Simulation summary

[LDA] KNbSe₃ (potassium niobium selenide) (Pm3̄m, No. 221): cell volume per atom = 25 Å³/atom
[PBEsol] In₇P₂As₃Sb₂ (R3m, No. 160), under uniaxial strain of +1.5% in the [0001] direction, other dimensions fixed: ΔE vs. the undeformed cell = 1.965 meV/atom, uniaxial stress (+ tensile, − compressive) = 1.451 GPa
[vdW-DF-C09] PbSbF₅ (Cc, No. 9) (remark: doubtful: it includes the strain energy of another functional's geometry): enthalpy of formation = -2.4 eV/atom
[r2SCAN+D3(BJ)] TiPtS₂Se₂ (P3̄m1, No. 164): DOS within ~0.4 eV of E_F = 0.247 states/eV per atom
[r2SCAN] La₂MnAlO₆ (lanthanum manganese aluminum oxide) (R3̄, No. 148): cell volume per atom = 11 Å³/atom
[HSE06] Ba2TlO3F (P4/nmm): density = 7.064 g cm⁻³, average nearest-neighbor distance ⟨d_NN⟩ = 2.351 Å, unit-cell parameter a = 4.276 Å, c = 14.04 Å, avg. NN distance at the Tl site (5 neighbors) = 2.179 Å
[PET-OMat-S (machine-learned potential)] Ba₆NiCu intermetallic (P3̄1c, No. 163): single-crystal elastic constant C44 = 6.40 GPa, ν_H = 0.265, polycrystalline longitudinal sound velocity = 2.300 km s⁻¹, transverse elastic wave velocity in the polycrystal = 1.301 km s⁻¹, Debye temperature Θ_D from the average sound velocity = 117.0 K
[GW (G0W0@r2SCAN)] palmierite-type barium orthovanadate, biaxial ε_∥ = -1%, (0001) plane: calculated minimum direct band gap = 6.489 eV [expt.: unstrained Ba3V2O8 (R-3m): band gap 3.8 eV (powder, diffuse reflectance)]
[r2SCAN] ε-tricobalt nitride, biaxial ε_∥ = -0.5%, (112̄0) plane (remark: doubtful): ΔE vs. the undeformed cell = 0.553 meV/atom, mean biaxial stress (tension positive) = -1.860 GPa
[PBEsol] CdSn₂Se₃ (cadmium tin selenide) (I4/mmm, No. 139): enthalpy of formation = -0.4 eV/atom
[MGGAC] MgSiAsP (P1, No. 1), P1 chemical order, 58% hetero-pairs: directionally averaged hole effective mass (harmonic mean) = 0.403 mₑ
[PET-OMat-S (machine-learned potential)] La2Nb2C3 (C2/m): Hill-averaged shear modulus G_H = 60.93 GPa, polycrystalline Young's modulus (Hill) = 154.4 GPa, ν_H = 0.268, polycrystalline longitudinal sound velocity = 5.370 km s⁻¹, transverse elastic wave velocity in the polycrystal = 3.026 km s⁻¹, Debye temperature Θ_D from the average sound velocity = 383.7 K